Computed values

Compound & Space group & System & measured & Method & Remark & Result \\
\hline
orthorhombic lanthanum titanium trioxide & Pnma & (001) biaxial strain, ε = +0.75% & LaTiO3 (orthorhombic perovskite, Pnma): a = 5.633, b = 5.617, c = 7.915 Å (300 K, Pbnm setting, x-ray diffraction, on the paper's own axes) & PBEsol & - & lattice constant a 5.622 Å; lattice constant b 7.893 Å; lattice constant c 5.466 Å; density 6.429 g/cm³; mean distance to the nearest neighbour 2.094 Å; shortest distance from O to its first shell of neighbours 2.002 Å \\
monoclinic indium monoselenide & C2/m & - & InSe (gamma (layered), R3m): highest zone-centre phonon 227 cm⁻¹ (Raman) & PET-MAD-S 1.6+D3(BJ) (machine-learned potential) & doubtful: it relaxed to a cell whose proportions differ from the given one's by over 8%; without LO-TO splitting & top optical phonon 228 cm⁻¹ \\